DFT results

formula; space group; case; experiment; functional; remark; result
half-Heusler RhHfAs; -; -; -; PBEsol; -; E_f -0.96 eV/atom
In3Ir; Cmcm, no. 63; (001) surface, 8.7 Å thin film; -; r2SCAN+D3(BJ)-ATM; -; electronic DOS in a window of about ±0.2 eV centered on the Fermi energy 0.452 states/eV per atom
IrMgRbCl6; P312, no. 149; (11-20) surface, 12.5 Å thin film; -; PBEsol; -; theoretical direct band gap 0.893 eV
L12 Ni3Ge; Pm-3m, no. 221; Au_{Ni} defect, 8.33% Au substitution; -; LDA; -; electronic DOS in a window of about ±0.4 eV centered on the Fermi energy 0.532 states/eV per atom
FeMn4Hf5; P4/mmm, no. 123; (101) surface, 12.2 Å thin film; -; r2SCAN; -; "mean nearest-neighbour distance 2.727 Å; film thickness (nucleus to nucleus) 11.95 Å; shortest interatomic distance 2.534 Å"
Al2Co3B2; Cmmm, no. 65; -; -; PBEsol; -; E_f -0.46 eV/atom
In4NPAs2; P-42m, no. 111; Ge_{As} defect, sublattice concentration 1/8; -; PBEsol; -; electronic DOS in a window of about ±0.4 eV centered on the Fermi energy 0.193 states/eV per atom
Yb2O2Se; P-3m1, no. 164; -; volume = 16.41 Å³/atom (diffraction); HSE06; -; average volume per atom 16.1 Å3/atom
In2Ga2N3As; Cm; -; -; PBEsol; -; "polycrystalline shear wave velocity 2.636 km s⁻¹; Debye characteristic temperature from elastic data 349.6 K"
PdCoLa2C; P4/mmm, no. 123; neutral Pd_{Co} defect, cell size N_atoms = 30; -; PBEsol; -; electronic DOS in a window of about ±0.4 eV centered on the Fermi energy 0.535 states/eV per atom
ordered ZnAs1.25P0.75; P1, no. 1; -; -; PBEsol; -; average volume per atom 21.7 Å3/atom
Ca2Rh4AlSi3; C222; In substituting for Si (4-fold site), 1 in 9; -; HSE12s; -; electronic DOS in a window of about ±0.4 eV centered on the Fermi energy 0.326 states/eV per atom
NbZr5HfN7; R3m, no. 160; neutral Hf_{Zr} defect (site 1 of 5), cell size N_atoms = 42; -; r2SCAN; -; "mean outward relaxation of the nearest neighbours around the defect -0.048 Å; max. displacement of host atoms 0.067 Å"
ordered In0.5Ga0.5BAs2; P1, no. 1; (010) surface, 9.2 Å thin film; -; r2SCAN; -; theoretical band-gap energy 0.70 eV
ordered Hf0.5Ti0.5Nb0.5Ta0.5C2; P-1, no. 2; -; -; r2SCAN; -; "electronic DOS in a window of about ±0.4 eV centered on the Fermi energy 0.277 states/eV per atom; excess enthalpy over a mechanical mixture of C2/m HfNbTi2C4 and C2/m HfNbTa2C4 -17.18 meV atom⁻¹"
SnPbSSe; Pm, no. 6; neutral Pb_{Sn} defect (next to 3 Se), 32-atom host supercell, chemical potentials taken from the elemental phases; -; rVV10; -; E_f -0.05 eV
PtSn2S2Se4; P3m1, no. 156; As_{S} defect (next to 3 Pt), sublattice concentration 1/8; -; HSE06; -; theoretical energy gap between occupied and unoccupied states 0.000 eV
Pb3Zr5Se; P63/mcm, no. 193; neutral V_{Se} defect, cell size N_atoms = 36; -; r2SCAN; -; electronic DOS in a window of about ±0.4 eV centered on the Fermi energy 0.498 states/eV per atom
SnInSe3; P-31m, no. 162; sheet, 2 ML; -; PBEsol+D3(BJ); -; ionization energy 5.48 eV
RhSn2; Fm-3m; -; -; r2SCAN+SOC; -; electronic DOS in a window of about ±0.4 eV centered on the Fermi energy 0.362 states/eV per atom
MgCa2S3; P-3m1, no. 164; (11-20) surface, 9.7 Å thin film; -; PBEsol+D3(BJ); doubtful: it includes the strain energy of another functional's geometry; surface energy 1.27 J/m^2
NbTiHfN3; P3m1, no. 156; (11-20) surface, 9.3 Å thin film; -; SevenNet-0 (machine-learned potential); -; surface energy 2.04 J/m^2
ordered Mg0.4Zn0.6S; I-4m2, no. 119; -; -; r2SCAN; -; E_f -1.25 eV/atom
Zr3Hf5Ti; P-62m, no. 189; -; -; OFR2; -; "electronic DOS in a window of about ±0.4 eV centered on the Fermi energy 0.959 states/eV per atom; excess enthalpy over a mechanical mixture of P6/mmm TiZr8 and P6/mmm TiHf8 -13.73 meV atom⁻¹"
NbW2MoS8; Pm; sheet, 1 layer; -; PET-OMat-S (machine-learned potential); doubtful: it includes the strain energy of another functional's geometry; E_f -0.90 eV/atom
ordered Hf0.25Zr0.25Ti0.5O2; P2, no. 3; -; -; r2SCAN; -; conduction-band effective mass 2.30 m_0
Cu4HfY; P4/mmm, no. 123; (110) surface, 9.4 Å thin film; -; AM05; -; theoretical band-gap energy 0.00 eV
Nb2LaKO6; I-42m, no. 121; (100) surface, 11.3 Å thin film; -; r2SCAN; -; surface energy 1.33 J/m^2
CsYLuBr7; Amm2; -; -; HSE06; -; E_f -2.08 eV/atom
SnHf2SSe5; Cm, no. 8; Sb_{Se} defect (site 3 of 3), sublattice concentration 1/30; -; r2SCAN+D3(BJ); doubtful; substitution energy 2.44 eV
Al8Pd2Ce; C2/m, no. 12; -; -; PBEsol; -; "lattice constant a 11.43 Å; unit cell dimension b 4.403 Å; unit cell dimension c 9.029 Å; density ρ 4.949 g cm⁻³; mean nearest-neighbour distance 2.564 Å; conventional unit-cell parameter β 122.9 degrees"
TiAl3-type InPd3; I4/mmm, no. 139; Au_{Pd} defect (site 1 of 2), sublattice concentration 1/24; -; PBEsol; -; substitution energy 0.04 eV